{"formula": "wolframite-type O4ScTa", "case": "gadolinium dopant on a scandium site (GdSc), 1 in 4", "xc": "PBEsol", "lattice parameter a [angstrom]": 4.882, "unit-cell edge length b [angstrom]": 5.674, "c-axis length [angstrom]": 5.148, "avg. dopant–NN distance (6 neighbors) [angstrom]": 2.263, "atomic volume change ΔΩ/Ω_0 [%]": 2.850}
{"formula": "La3O3Sn", "sg": "P-1", "case": "arsenic dopant on an oxygen site (AsO) (site 3 of 3), 1 in 12", "xc": "r2SCAN", "lattice parameter a [angstrom]": 4.100, "unit-cell edge length b [angstrom]": 7.596, "c-axis length [angstrom]": 11.16, "avg. dopant–NN distance (4 neighbors) [angstrom]": 2.872, "atomic volume change ΔΩ/Ω_0 [%]": 3.624}
{"formula": "La3RhSe2", "sg": "I4/mmm", "xc": "r2SCAN", "lattice parameter a [angstrom]": 4.352, "c-axis length [angstrom]": 17.90, "crystallographic density D_x [g/cm^3]": 6.639, "mean nearest-neighbour (NN) spacing [angstrom]": 2.903, "smallest interatomic separation [angstrom]": 2.735}
{"formula": "I3Pu", "sg": "Cmcm", "observed": "a = 4.33 Å (powder, Debye-Scherrer X-ray diffraction, on the paper's own axes), density = 6.92 g/cm³ (orthorhombic, 293 K)", "xc": "rVV10", "lattice parameter a [angstrom]": 4.265, "unit-cell edge length b [angstrom]": 14.09, "c-axis length [angstrom]": 10.04, "crystallographic density D_x [g/cm^3]": 6.876, "mean nearest-neighbour (NN) spacing [angstrom]": 3.200, "average interlayer spacing [angstrom]": 7.047}
{"formula": "BCo", "sg": "Pnma", "observed": "a = 5.25, b = 3.042, c = 3.956 Å (powder X-ray diffraction, on the paper's own axes), density = 7.25 g/cm³ (291 K)", "xc": "PBEsol", "lattice parameter a [angstrom]": 5.078, "unit-cell edge length b [angstrom]": 3.050, "c-axis length [angstrom]": 3.884, "crystallographic density D_x [g/cm^3]": 7.702, "mean nearest-neighbour (NN) spacing [angstrom]": 1.953, "smallest interatomic separation [angstrom]": 1.844}
{"formula": "F6SbTl", "sg": "C2/m", "xc": "PBEsol", "lattice parameter a [angstrom]": 8.302, "unit-cell edge length b [angstrom]": 7.024, "c-axis length [angstrom]": 5.821, "crystallographic density D_x [g/cm^3]": 4.699, "mean nearest-neighbour (NN) spacing [angstrom]": 2.020, "β (conventional cell) [deg]": 113.6}
{"formula": "Co8Ni3Rh5", "sg": "P3m1", "case": "iron dopant on a cobalt site (FeCo) (site 4 of 8), 12.5% Fe", "xc": "r2SCAN", "lattice parameter a [angstrom]": 2.586, "c-axis length [angstrom]": 32.94, "avg. dopant–NN distance (12 neighbors) [angstrom]": 2.576, "atomic volume change ΔΩ/Ω_0 [%]": 0.591}
{"formula": "GdMnGe2O7", "sg": "Cmme", "xc": "PBEsol", "lattice parameter a [angstrom]": 7.835, "unit-cell edge length b [angstrom]": 13.39, "c-axis length [angstrom]": 4.759}
{"formula": "AuCsTe3U", "sg": "Cmcm", "xc": "PBEsol", "lattice parameter a [angstrom]": 4.319, "unit-cell edge length b [angstrom]": 16.91, "c-axis length [angstrom]": 11.14, "crystallographic density D_x [g/cm^3]": 7.761, "mean nearest-neighbour (NN) spacing [angstrom]": 2.953, "smallest interatomic separation [angstrom]": 2.722}
{"formula": "ScZr3In3", "case": "(0001) film, about 12 Å thick (on the ordered crystal's own axes)", "xc": "PBEsol", "lattice parameter a [angstrom]": 8.520, "mean nearest-neighbour (NN) spacing [angstrom]": 2.997, "z_max − z_min of the atomic positions [angstrom]": 9.988}
{"formula": "AsCd2Ge2P3", "sg": "C2", "case": "tellurium dopant on an arsenic site (TeAs), 1 in 4", "xc": "r2SCAN", "lattice parameter a [angstrom]": 12.43, "unit-cell edge length b [angstrom]": 5.826, "c-axis length [angstrom]": 5.886, "avg. dopant–NN distance (4 neighbors) [angstrom]": 2.769, "atomic volume change ΔΩ/Ω_0 [%]": 2.601}
{"formula": "Fe8Hf2TaZr", "sg": "P3m1", "xc": "r2SCAN", "lattice parameter a [angstrom]": 4.962, "c-axis length [angstrom]": 8.098}
{"formula": "Hf3ZrSe3Te5", "sg": "P3m1", "xc": "r2SCAN+D3(BJ)", "lattice parameter a [angstrom]": 3.896, "c-axis length [angstrom]": 26.29}
{"formula": "BaCo2Ge2", "sg": "I4/mmm", "case": "zinc dopant on a cobalt site (ZnCo), 25% Zn", "xc": "r2SCAN", "lattice parameter a [angstrom]": 4.155, "c-axis length [angstrom]": 11.95, "avg. dopant–NN distance (4 neighbors) [angstrom]": 2.494, "atomic volume change ΔΩ/Ω_0 [%]": 5.351}
{"formula": "Li3O12SrTa4", "sg": "Im-3", "case": "gold dopant on a lithium site (AuLi), 1 in 6", "xc": "r2SCAN", "lattice parameter a [angstrom]": 7.714, "avg. dopant–NN distance (4 neighbors) [angstrom]": 2.334, "atomic volume change ΔΩ/Ω_0 [%]": 2.545}
{"formula": "Co7Ni5Pd2", "sg": "P3m1", "case": "aluminum dopant on a cobalt site (AlCo) (site 6 of 7), 14.3% Al", "xc": "PBEsol", "lattice parameter a [angstrom]": 2.549, "c-axis length [angstrom]": 28.13, "avg. dopant–NN distance (12 neighbors) [angstrom]": 2.502, "atomic volume change ΔΩ/Ω_0 [%]": 1.599}
{"formula": "S6TeZn7", "sg": "P1", "case": "chlorine dopant on a sulfur site (ClS) (site 5 of 6), 1 in 12", "xc": "r2SCAN", "lattice parameter a [angstrom]": 3.931, "unit-cell edge length b [angstrom]": 8.752, "c-axis length [angstrom]": 9.576, "avg. dopant–NN distance (4 neighbors) [angstrom]": 2.563, "atomic volume change ΔΩ/Ω_0 [%]": 2.653}
{"formula": "At2Pb", "sg": "C2/m", "case": "bromine dopant on an astatine site (BrAt), 1 in 24", "xc": "r2SCAN+rVV10", "lattice parameter a [angstrom]": 7.956, "unit-cell edge length b [angstrom]": 4.600, "c-axis length [angstrom]": 7.756, "avg. dopant–NN distance (3 neighbors) [angstrom]": 3.073, "atomic volume change ΔΩ/Ω_0 [%]": -0.691}
{"formula": "Mg14ZrAl", "sg": "Amm2", "case": "Cd substituting for Mg (site 7 of 7), 1.79% Cd", "xc": "PBEsol", "lattice parameter a [angstrom]": 10.11, "unit-cell edge length b [angstrom]": 6.153, "c-axis length [angstrom]": 11.16, "avg. dopant–NN distance (12 neighbors) [angstrom]": 3.111, "atomic volume change ΔΩ/Ω_0 [%]": -0.370}
{"formula": "EuGa", "sg": "C2/m", "xc": "PBEsol", "lattice parameter a [angstrom]": 10.55, "unit-cell edge length b [angstrom]": 6.907, "c-axis length [angstrom]": 5.286, "crystallographic density D_x [g/cm^3]": 7.702, "mean nearest-neighbour (NN) spacing [angstrom]": 2.921, "β (conventional cell) [deg]": 97.09}
{"formula": "AlIn2Zr3", "sg": "P4/mmm", "xc": "r2SCAN", "lattice parameter a [angstrom]": 3.102, "c-axis length [angstrom]": 13.12}
{"formula": "LaPPt2Sn", "sg": "Cmme", "case": "carbon dopant on a phosphorus site (CP), 1 in 6", "xc": "r2SCAN", "lattice parameter a [angstrom]": 6.310, "unit-cell edge length b [angstrom]": 6.323, "c-axis length [angstrom]": 10.08, "avg. dopant–NN distance (4 neighbors) [angstrom]": 2.279, "atomic volume change ΔΩ/Ω_0 [%]": -1.777}
{"formula": "Pt3Al", "sg": "Pm-3m", "case": "Li substituting for Pt, 1 in 24", "xc": "r2SCAN", "lattice parameter a [angstrom]": 3.881, "avg. dopant–NN distance (12 neighbors) [angstrom]": 2.706, "atomic volume change ΔΩ/Ω_0 [%]": -0.628}
{"formula": "CoFe6Mn", "sg": "I4/mmm", "xc": "PBEsol", "lattice parameter a [angstrom]": 5.570, "c-axis length [angstrom]": 5.602}